Within PBE+U, Li₄CrMnO₆ (C2/c) is found to have a net magnetic moment of 0.42 μB/atom.
NdZn₂Si₂ (I4/mmm) (external pressure of 8 GPa) was studied in PBEsol, where its net magnetic moment equals 0.71 μB/atom.
Within PBE, Mn₃Ni₉Ga₄ (P4/mmm) is found to have a net magnetic moment of 0.88 μB/atom.
CuMnO₂ (P-1) (+3% strain applied along the [001] axis) was studied in PBE, where its net magnetic moment equals 0.00 μB/atom.
MnFeP₂ (Cm) was studied in PBE, where its net magnetic moment equals 0.13 μB/atom.
MnZnO₂ (P3m1) (+1.6% strain applied along the [1-100] axis) was studied in PBEsol (remark: not the ground state), where its net magnetic moment equals 1.24 μB/atom.
Within r²SCAN, MnI₂ (P-3m1) (remark: not the ground state) is found to have a net magnetic moment of 1.67 μB/atom.
Sr₂RuNbO₆ (C2/m) (-2% strain applied along the [010] axis) was studied in PBE, where its net magnetic moment equals 0.10 μB/atom.
Within r2SCAN+D3(BJ)-ATM, LaVTe4 (P2/m) is found to have a net magnetic moment of 0.29 μB/atom.
Within AM05, MnFePdNi5 (Amm2) is found to have a net magnetic moment of 1.21 μB/atom.
L12 VPt₃ was studied in PBEsol, where its net magnetic moment equals 0.31 μB/atom. Experimentally, it has a saturation moment per atom of 0.025 μB (4.2 K, high-field magnetization to 150 kOe).
Within BLYP, CaRu2ZrO6 (R32) is found to have a net magnetic moment of 0.20 μB/atom.
K3VO3F2 (Fmm2) was studied in PBE+U, where its net magnetic moment equals 0.00 μB/atom.
Within PBE, Co₃Pd₅Ni₂ (P3m1) (external pressure of 2.5 GPa) is found to have a net magnetic moment of 0.84 μB/atom.
Within PBE+U, Eu₂NiP₃ (Pnma) is found to have a net magnetic moment of 2.29 μB/atom.
PdNiAg₂ (Pmmm) (↑↓↑↓ spin stacking of (100) planes) was studied in PBEsol, where its net magnetic moment equals 0.00 μB/atom.
Within r²SCAN, orthorhombic CoSe₂ (Pnnm) is found to have a net magnetic moment of 0.33 μB/atom.
KYVO₄ (Pbcm) was studied in r²SCAN, where its net magnetic moment equals 0.00 μB/atom.
RuNbO₄ (Cmmm) (+0.8% strain applied along the [100] axis) was studied in PBE, where its net magnetic moment equals 0.17 μB/atom.
Ta2CrC2 (R-3m) (spins alternating (0001) planes) was studied in PBEsol, where its net magnetic moment equals 0.00 μB/atom.
Within LDA, CrSBr (Pmmn) (↑↓↑↓ spin stacking of (110) planes) is found to have a net magnetic moment of 0.00 μB/atom. In experiments on CrSBr (orthorhombic layered van der Waals, Pmmn), the saturation moment per atom is 0.9167 μB (single crystal, in a saturating field, magnetization).
Within HSE06, Co₆Zn₂BN (P4/mmm) is found to have a net magnetic moment of 0.80 μB/atom.
Within LDA, TiVO₄ (P2₁/c) is found to have a net magnetic moment of 0.16 μB/atom.
tetragonal perovskite SrRuO₃ (I4/mcm) (biaxial ε∥ = -0.8%, (100) plane) was studied in PBE, where its net magnetic moment equals 0.36 μB/atom. Experiment gives unstrained SrRuO3 (orthorhombic perovskite, Pnma) a saturation moment per atom of 0.28 μB.
Li₄Fe₄As₃Bi (P4mm) was studied in PBEsol, where its net magnetic moment equals 0.12 μB/atom.
PtReSe₄ (P3m1) (external pressure of 1.5 GPa) was studied in LDA, where its net magnetic moment equals 0.15 μB/atom.
Within PBE, VNiB₂ (Pnma) is found to have a net magnetic moment of 0.00 μB/atom.
Within PBE, Ta₁₁Nb₂Cr₆Fe₇ (R-3m) is found to have a net magnetic moment of 0.34 μB/atom.
Within PBE, PbSrRu₂O₆ (Fm-3m) (external pressure of 6 GPa) (remark: doubtful: the run may have ended in a false, metastable or unconverged electronic or spin state) is found to have a net magnetic moment of 0.00 μB/atom.
Sb₂AlFeO₆ (Pmm2) (fixed Sb₂RuFeO₆ cell) was studied in PBEsol, where its net magnetic moment equals 0.50 μB/atom.
ordered MnHf₀.₅Ti₀.₅O₃ (R3) (under biaxial strain of +1% in the (0001) plane, other dimensions fixed) was studied in LDA, where its net magnetic moment equals 0.00 μB/atom.
Within PBEsol, FeCoPtNi (Pmmm) (biaxial ε∥ = +1%, (001) plane) is found to have a net magnetic moment of 1.42 μB/atom. Measurements on unstrained Fe0.25Co0.25Ni0.25Pt0.25 (alloy, Fm-3m) find a saturation moment per atom of 1.456 μB (50 K, isothermal magnetization curve).